Computed values

tetragonal YCoAl₅ (P4/mmm), Fe-on-Co substitution (FeCo), doped with 16.7% iron
functional: DFT (r2SCAN)
unit-cell parameter a: 4.182 angstrom
cell length c: 6.838 angstrom
average distance from the impurity site to the 8 nearest atoms: 2.443 angstrom
change in average atomic volume: 0.138 %

tetragonal PtPd₄Ni₄ (I4/mmm), Fe-on-Ni substitution (FeNi), 1/12 substitution
functional: DFT (r2SCAN)
unit-cell parameter a: 8.086 angstrom
cell length c: 3.662 angstrom
average distance from the impurity site to the 12 nearest atoms: 2.643 angstrom
change in average atomic volume: 0.431 %

tetragonal FeCo₃Ga₄ (P4/mmm), Hg-on-Ga substitution (HgGa) (next to 4 Co and 4 Fe), 1/16 substitution
functional: DFT (PBEsol)
unit-cell parameter a: 2.812 angstrom
cell length c: 11.99 angstrom
average distance from the impurity site to the 8 nearest atoms: 2.637 angstrom
change in average atomic volume: 3.368 %

rhombohedral Sr₃MgAl₈ (R3m), Sn-on-Al substitution (SnAl) (site 2 of 4), 1/32 substitution
functional: DFT (r2SCAN)
unit-cell parameter a: 5.708 angstrom
cell length c: 28.68 angstrom
average distance from the impurity site to the 6 nearest atoms: 3.050 angstrom
change in average atomic volume: 0.863 %

cubic Ba₂HfTaO₆ (Fm3̄m)
functional: DFT (r2SCAN)
unit-cell parameter a: 8.267 angstrom

monoclinic Co₂Cu₂Al₃ (Cm)
functional: DFT (r2SCAN)
unit-cell parameter a: 9.099 angstrom
b-axis length: 3.056 angstrom
cell length c: 6.326 angstrom

tetragonal W₄GeSi₇ (P4mm)
functional: DFT (r2SCAN)
unit-cell parameter a: 4.563 angstrom
cell length c: 7.850 angstrom

SrNiZnGe2 (F222)
functional: DFT (PBEsol)
unit-cell parameter a: 5.879 angstrom
b-axis length: 5.914 angstrom
cell length c: 10.41 angstrom
ρ: 6.553 g cm⁻³
nearest-neighbor distance averaged over all atoms: 2.609 angstrom
average distance between Sr and its 16 nearest neighbours: 3.278 angstrom

monoclinic SnGe₂SiSe₈ (P2), Al-on-Ge substitution (AlGe) (site 2 of 2), 1/8 substitution
functional: DFT (r2SCAN)
unit-cell parameter a: 5.923 angstrom
b-axis length: 9.751 angstrom
cell length c: 5.945 angstrom
average distance from the impurity site to the 4 nearest atoms: 2.390 angstrom
change in average atomic volume: -0.908 %

monoclinic LaY₅As₆ (C2/m)
functional: DFT (r2SCAN)
unit-cell parameter a: 7.216 angstrom
b-axis length: 12.50 angstrom
cell length c: 7.215 angstrom
ρ: 5.594 g cm⁻³
nearest-neighbor distance averaged over all atoms: 2.909 angstrom
β (conventional cell): 109.5 degrees

trigonal Pb₃Zr₂TiO₉ (P3m1)
functional: DFT (r2SCAN)
unit-cell parameter a: 5.787 angstrom
cell length c: 7.202 angstrom

tetragonal YZr₄N₄ (I4/m)
functional: DFT (r2SCAN)
unit-cell parameter a: 7.426 angstrom
cell length c: 4.573 angstrom

monoclinic In₂PAs (Cm)
functional: DFT (r2SCAN)
unit-cell parameter a: 14.09 angstrom
b-axis length: 4.247 angstrom
cell length c: 14.71 angstrom

tetragonal TaNi₆In (P4/mmm), Ag-on-Ni substitution (AgNi) (next to 2 In, 8 Ni and 2 Ta), 1/24 substitution
functional: DFT (r2SCAN)
unit-cell parameter a: 3.675 angstrom
cell length c: 7.396 angstrom
average distance from the impurity site to the 12 nearest atoms: 2.665 angstrom
change in average atomic volume: 1.828 %

trigonal IrPt₄Ni₇ (P3̄m1), Pd-on-Ni substitution (PdNi) (site 1 of 4), doped with 14.3% palladium
functional: DFT (PBEsol)
unit-cell parameter a: 2.662 angstrom
cell length c: 25.14 angstrom
average distance from the impurity site to the 12 nearest atoms: 2.735 angstrom
change in average atomic volume: 2.477 %

tetragonal Cs₃MnCl₅ (I4/mcm)
functional: DFT (r2SCAN)
unit-cell parameter a: 9.242 angstrom
cell length c: 14.87 angstrom
experiment: a = 9.21, c = 14.97 Å (Cs3CoCl5 type, X-ray diffraction)

BaAg2F8 (I422), Au substituting for Ag, 1 in 6
functional: hybrid DFT (HSE06)
unit-cell parameter a: 5.856 angstrom
cell length c: 11.93 angstrom
average distance from the impurity site to the 4 nearest atoms: 1.921 angstrom
change in average atomic volume: 0.694 %

cubic Cs₂RbAlCl₆ (Fm3̄m), Ba-on-Rb substitution (BaRb), 1/4 substitution
functional: DFT (r2SCAN)
unit-cell parameter a: 10.89 angstrom
average distance from the impurity site to the 6 nearest atoms: 3.008 angstrom
change in average atomic volume: 1.391 %

hexagonal TiMoAlN (P6₃mc)
functional: DFT (r2SCAN)
unit-cell parameter a: 2.962 angstrom
cell length c: 13.62 angstrom

delafossite AgAlO2 (R-3m)
functional: hybrid DFT (HSE06)
unit-cell parameter a: 2.888 angstrom
cell length c: 18.33 angstrom
experiment: a = 2.887, c = 18.316 Å (3-layer polytype, powder XRD)

orthorhombic HgZnS₂ (Pna2₁)
functional: DFT (r2SCAN)
unit-cell parameter a: 6.877 angstrom
b-axis length: 8.000 angstrom
cell length c: 6.548 angstrom

Fr2TlAlF6 (Fm-3m), Ge substituting for Al, 14.3% Ge
functional: DFT (r2SCAN)
unit-cell parameter a: 9.171 angstrom
average distance from the impurity site to the 6 nearest atoms: 1.985 angstrom
change in average atomic volume: 1.217 %

IrCo2Al4 (R-3m)
functional: DFT (r2SCAN)
unit-cell parameter a: 4.083 angstrom
cell length c: 19.45 angstrom

cubic W₃Ir (Pm3̄n)
functional: DFT (r2SCAN)
unit-cell parameter a: 4.998 angstrom
ρ: 19.79 g cm⁻³
nearest-neighbor distance averaged over all atoms: 2.573 angstrom
average distance between Ir and its 12 nearest neighbours: 2.794 angstrom

orthorhombic La₂Pd₄Ga₃Si (C222)
functional: DFT (r2SCAN)
unit-cell parameter a: 6.224 angstrom
b-axis length: 6.242 angstrom
cell length c: 9.941 angstrom

monoclinic Cu₂ZnSiS₃Te (Cc)
functional: DFT (PBEsol)
unit-cell parameter a: 10.78 angstrom
b-axis length: 7.684 angstrom
cell length c: 7.577 angstrom
ρ: 4.704 g cm⁻³
nearest-neighbor distance averaged over all atoms: 2.265 angstrom
β (conventional cell): 90.01 degrees

orthorhombic GeSiCSn (Pmc2₁), Ga-on-Si substitution (GaSi), 1/8 substitution
functional: DFT (r2SCAN)
unit-cell parameter a: 3.707 angstrom
b-axis length: 6.534 angstrom
cell length c: 6.022 angstrom
average distance from the impurity site to the 2 nearest atoms: 2.037 angstrom
change in average atomic volume: 0.548 %

ScGaAl6N8 (Pm)
functional: DFT (r2SCAN)
unit-cell parameter a: 5.041 angstrom
b-axis length: 3.163 angstrom
cell length c: 11.02 angstrom

tetragonal Ag₃Cu₂ (P4/mmm), Cd-on-Ag substitution (CdAg) (next to 12 Ag), 1/24 substitution
functional: DFT (r2SCAN)
unit-cell parameter a: 2.849 angstrom
cell length c: 18.51 angstrom
average distance from the impurity site to the 12 nearest atoms: 2.912 angstrom
change in average atomic volume: 0.408 %

tetragonal ferroferric oxide (I4₁/amd), Si-on-Fe substitution (SiFe) (4-fold site), 1/12 substitution
functional: DFT (r2SCAN)
unit-cell parameter a: 5.922 angstrom
cell length c: 8.415 angstrom
average distance from the impurity site to the 4 nearest atoms: 1.660 angstrom
change in average atomic volume: -2.124 %

Ni5Cu7 (P3m1), Mn substituting for Cu (site 6 of 7), 14.3% Mn
functional: DFT (r2SCAN)
unit-cell parameter a: 2.511 angstrom
cell length c: 24.70 angstrom
average distance from the impurity site to the 12 nearest atoms: 2.561 angstrom
change in average atomic volume: 1.925 %

trigonal CaZnIn (P31m)
functional: DFT (r2SCAN)
unit-cell parameter a: 7.335 angstrom
cell length c: 4.619 angstrom